First-principles data

r2SCAN+rVV10 run on HfRuTaO7 [P21/c, monoclinic] finished: calculated smallest valence-to-conduction band separation at the same k-point = 1.10 eV
r²SCAN run on Re4FeAlB2 [P-6m2] finished: ρ = 13.99 g/cm³, E_compound − E_competing phases = 338 meV per atom, cohesive energy per atom = 6.32 eV per atom, total density of states (TDOS) at E_F = 0.60 per eV per atom
r²SCAN run on LiPaUO6 [C2/m, monoclinic] finished: total magnetic moment per atom = 0.00 μ_B/atom
r²SCAN run on Sr3Mo2Al3 [Cmcm, orthorhombic] finished: ρ = 3.69 g/cm³, E_compound − E_competing phases = 61 meV per atom, cohesive energy per atom = 3.61 eV per atom, total density of states (TDOS) at E_F = 0.49 per eV per atom
r2SCAN+U run on VMoO5 [P4/n, tetragonal] finished: maximum local magnetic moment = 0.66 Bohr magnetons, magnetisation μ_0M = 0.00 T, min(E_non-FM) − E_FM = -13 meV per magnetic atom; vs measured: ordered moment 0.41 μB (for V, 2 K, neutron powder diffraction)
r2SCAN+U+rVV10 run on ZrV2O5 [P21/c] finished: V/N = 10.7 Å3/atom
PBEsol run on TiMnRuAl [F-43m, cubic] finished: shear modulus of elasticity = 86 GPa, Young modulus = 226 GPa
PET-OMat, harmonic, on a structure that the potential relaxed and DFT didn't run on Ba3Ni2O5 [Cmcm, orthorhombic] finished: MLIP-predicted lowest ω_opt(Γ) (< 0 if imaginary) = 31 1/cm, ω_max(Γ) (MLIP, no LO-TO splitting) = 620 1/cm, lowest vibrational wavenumber among modes that double the unit cell (machine-learned force field, negative when imaginary) = 23 1/cm, largest imaginary phonon frequency from a machine-learning potential (given as negative, 0 if none) = 0 1/cm, upper limit of the phonon spectrum predicted by an ML potential = 626 1/cm, first moment of the normalised phonon DOS from a machine-learned potential = 225 1/cm
r²SCAN run on LaYAl2O6 [Imm2, orthorhombic] finished: E_form = -3.60 eV per atom
r2SCAN+rVV10 run on Li2TlBi [R-3m, rhombohedral] finished: bulk modulus K = 32 GPa
DD-r2SCANH with spin-orbit coupling run on LiWSbO6 [P312, trigonal] finished: bandgap difference (lowest direct − fundamental, DD-r2SCANH) = 0.13 eV
r²SCAN run on ZnScO [R-3, rhombohedral] finished: E_form = -2.23 eV per atom
r²SCAN run on Y2AgCuO4 [C2/m, monoclinic] finished: E_form = -2.53 eV per atom
r²SCAN run on CaIrO3-type MgGeO3 finished: ρ = 5.29 g/cm³, E_compound − E_competing phases = 140 meV per atom, cohesive energy per atom = 5.03 eV per atom; vs measured: MgGeO3 (ilmenite, R-3): density 4.97 g/cm³
r2SCAN+rVV10 run on RuSnSi2As5 [Pbca] finished: total magnetic moment per atom = 0.00 μ_B/atom
r²SCAN run on ordered Ba1.5Sr0.5CuSe2 [P1, triclinic], spin-restricted finished: V/N = 30.7 Å3/atom